Calculated properties

| Formula | Space group | System | Method | Volume [Å³/atom] | measured |
|---|---|---|---|---|---|
| Cu2 Se1 Te2 Ti1 | Cmc21, No. 36 | - | r2SCAN meta-GGA | 22 | - |
| Hf1 La2 Li2 Pt4 Zr1 | C222, No. 21 | - | HSEsol+SOC | 20 | - |
| chalcopyrite CuAlSe2 | I-42d | - | r2SCAN meta-GGA | 22 | volume 21.54 Å³/atom (diffraction) |
| Al6 As1 P3 Sb2 | P3m1, No. 156 | - | PET-MAD-S 1.6 (machine-learned potential) | 24 | - |
| zircon lutetium orthovanadate | - | - | PBEsol+U | 13 | volume 12.80 Å³/atom (298 K, diffraction) |
| Hf1 Rh5 | Cmmm, No. 65 | -0.5% biaxial strain in the (001) plane | HSE06 hybrid DFT | 14 | - |
| K1 Li1 P1 Tl1 | R3m, No. 160 | - | DFT-LDA | 25 | - |
| Al1 Pt1 W6 | Pm-3, No. 200 | - | MACE-MPA-0 (machine-learned potential) | 16 | - |
| B1 Fe6 Si2 | P-62m, No. 189 | - | r2SCAN meta-GGA | 11 | - |
| Nb5 Pd1 Ta1 Ti1 | Immm, No. 71 | - | BEEF-vdW | 18 | - |
| Ag1 Cu4 Ir1 | P3m1, No. 156 | +1% uniaxial strain along [11-20] | SevenNet-l3i5 (machine-learned potential) | 14 | - |
| Ni1 P3 Si2 | Cm, No. 8 | Imm2 order | BEEF-vdW | 18 | - |